{"formula": "ordered MgSi0.5Ge0.5O3", "sg": "R3", "case": "+1.5% biaxial strain in the (0001) plane", "xc": "LDA", "volume [Å³ per atom]": 9.2}
{"formula": "eta′-Sn5Cu6", "xc": "GGA-PBEsol", "calculated band gap [eV]": 0.00, "expt.": "band gap 0 eV (metallic, no gap)"}
{"formula": "NbSn3Se8", "sg": "P-6m2", "case": "-1.2% uniaxial strain along [11-20]", "xc": "PBE+D3(BJ)", "density of states within about 0.4 eV of the Fermi level [states/eV per atom]": 0.503, "energy relative to the unstrained cell [meV/atom]": 0.991, "uniaxial stress, positive in tension [GPa]": -1.115}
{"formula": "WSSe", "case": "sheet", "xc": "GGA-PBEsol", "remark": "doubtful", "electron affinity [eV]": 3.99}
{"formula": "hcp Fe", "sg": "P63/mmc", "xc": "GGA-PBE", "remark": "not the ground state; doubtful", "density [g/cm³]": 9.117, "mean distance to the nearest neighbour [Å]": 2.406, "lattice constant a [Å]": 2.459, "lattice constant c [Å]": 3.885, "mean distance from the Fe site to its 12 nearest neighbours [Å]": 2.432, "expt.": "Fe (phase not stated): density 7900 kg/m³ (100 K)"}
{"formula": "AlInCO", "sg": "P63mc", "xc": "GGA-PBEsol", "elastic constant C33 [GPa]": 354.5, "elastic constant C44 [GPa]": 66.12, "Poisson's ratio (Hill average)": 0.272, "longitudinal speed of sound in a polycrystal [km/s]": 7.033, "transverse speed of sound in a polycrystal [km/s]": 3.937, "elastic Debye temperature [K]": 565.2}
{"formula": "ordered GaP0.5As0.5", "sg": "P3m1", "case": "at 3 GPa", "xc": "GGA-PBE", "remark": "without LO-TO splitting", "highest zone-center phonon frequency [cm⁻¹]": 362}
{"formula": "TiSi5C5Sn", "sg": "Pm", "xc": "GGA-PBE", "calculated band gap [eV]": 0.00}